cubic TaC by rVV10 → atomic volume 11 Å³ per atom [measured: volume = 11.04 Å³/atom (diffraction)]
Mn3PdNi4 (space group I4/mmm, No. 139) by SevenNet-0 (machine-learned potential) (remark: doubtful: it relaxed to a cell whose proportions differ from the given one's by over 8%) → bulk modulus B0 148 GPa
BeP2 (space group P21/c), +0.5% biaxial strain in the (010) plane by r2SCAN → mh* (harmonic average over directions) 0.432 m_e, strain energy 0.469 meV per atom, ⟨σ∥⟩ (tension positive) 0.993 GPa
ZnS (space group P3m1), -1% biaxial strain in the (10-10) plane by PBEsol → mh* (harmonic average over directions) 0.388 m_e, strain energy 1.975 meV per atom, ⟨σ∥⟩ (tension positive) -1.415 GPa [measured: unstrained ZnS (phase not stated): hole mass = 0.57 m_e (weighted average)]
Ni2MoS2Se4 (space group P3m1, No. 156), using the V2MoS2Se4 cell parameters by LDA → DOS within ~0.2 eV of EF 0.429 states/eV per atom
La4In3 (space group R-3, No. 148) by PBEsol (remark: without LO-TO splitting) → highest Γ-point phonon frequency 135 1/cm
MnRh5Ga6 (space group Immm, No. 71) by PBEsol → computed E_gap 0.0 eV
NiIr3Ga4 (space group Im-3m, No. 229) by BEEF-vdW → formation enthalpy -0.3 eV per atom
Cs2SrSnGeTe4 (space group Cm) by SevenNet-0 (machine-learned potential) → G_Hill 3.25 GPa, Young's modulus (Voigt–Reuss–Hill average) 8.96 GPa, Poisson's ratio (Voigt–Reuss–Hill average) 0.381, polycrystalline longitudinal elastic wave velocity vl 1.919 km s⁻¹, transverse acoustic velocity vT in polycrystalline form 0.840 km s⁻¹, elastic Debye temperature θD 81.04 K
Fe3CoPt2Ni2 (space group Pmmm, No. 47), uniaxial strain ε = -0.75% along [100] by MACE-MPA-0 (machine-learned potential) → atomic volume 13 Å³ per atom
Mg2GeO4 (space group I-42d, No. 122) by MACE-MPA-0 (machine-learned potential) → second-order elastic constant C44 60.82 GPa, Poisson's ratio (Voigt–Reuss–Hill average) 0.319
ZnCd3STe3 (space group P3m1, No. 156) by HSE06 → density ρ 5.415 g/cm3, average nearest-neighbor distance 2.689 Å, cell parameter a 4.441 Å, cell parameter along the c axis 14.68 Å, average Zn-site bond length (4 nearest neighbors) 2.628 Å
P2OS2 (space group C2/m, No. 12) by rev-vdW-DF2 (remark: doubtful) → electron band mass 0.40 m_e
W2Mo2S5Te3 (space group P3m1, No. 156), uniaxial strain ε = -2.4% along [11-20] by r²SCAN+D3(BJ) → atomic volume 20 Å³ per atom
Au2CdGeTe4 (space group I-42m, No. 121) by r2SCAN → DOS within ~0.2 eV of EF 0.074 states/eV per atom
Rb4CdZnSn2 (space group C2/m, No. 12) by HSE06 → computed lowest direct bandgap 0.853 eV
Ti6C (space group P-31m, No. 162) by r2SCAN → atomic volume 16 Å³ per atom
BaZn2 (space group Imma, No. 74) by PBEsol → DOS within ~0.4 eV of EF 0.673 states/eV per atom, G_Hill 10.52 GPa, Young's modulus (Voigt–Reuss–Hill average) 28.58 GPa, Poisson's ratio (Voigt–Reuss–Hill average) 0.359, polycrystalline longitudinal elastic wave velocity vl 2.801 km s⁻¹, transverse acoustic velocity vT in polycrystalline form 1.314 km s⁻¹
Mn8Ge (space group I4/mmm, No. 139), under biaxial strain of -1.6% in the (001) plane by HSE06 → computed E_gap 0.0 eV
Hf2Ti2MoIr3 (space group I-4m2, No. 119) by vdW-DF-cx (remark: doubtful: the average over energy may be far from the value at the Fermi level itself, and can even change the other way) → DOS within ~0.2 eV of EF 0.496 states/eV per atom
Cd2TaN3 (space group C2/m), +2.4% uniaxial strain along [100] by HSE06 → atomic volume 13 Å³ per atom
K3AlF6 (space group R-3, No. 148) by PET-MAD-S 1.6+D3(BJ) (machine-learned potential) → atomic volume 15 Å³ per atom
GeSeO (space group P31, No. 144) by PET-MAD-S 1.6 (machine-learned potential) → atomic volume 21 Å³ per atom
In4GaAlSb6 (space group Cm, No. 8) by TPSS → formation enthalpy -0.1 eV per atom